We ran r2SCAN meta-GGA on hexagonal BaF₂ (No. 189) and found that its mean atomic volume is 17.8 Å^3/atom. Measurements on BaF2 (Fm-3m) find a volume of 19.86 Å³/atom (diffraction).
When triclinic Fe₅Li₃S₈ (No. 1) is calculated with r2SCAN+rVV10, the mean atomic volume is 19.3 Å^3/atom.
When orthorhombic Ga₂HHo₃Mg₃Rh (No. 38) is calculated with r2SCAN meta-GGA, the mean atomic volume is 19.5 Å^3/atom.
When tetragonal CoFe₃PrSi₄ (No. 139) is calculated with r2SCAN meta-GGA, the mean atomic volume is 13.2 Å^3/atom.
When tetragonal Fe₄Ge₃Ni₅ (No. 123) is calculated with r2SCAN meta-GGA, the mean atomic volume is 11.7 Å^3/atom.
When triclinic As₄Ba₂Fe₃Ni (No. 2) is calculated with r2SCAN meta-GGA, the mean atomic volume is 21.0 Å^3/atom.
We ran r2SCAN meta-GGA on La3Au4Si4 (Immm) and found that its mean atomic volume is 21.6 Å^3/atom.
We ran r2SCAN meta-GGA on tetragonal InLiPt₂ (No. 139) and found that its mean atomic volume is 15.5 Å^3/atom.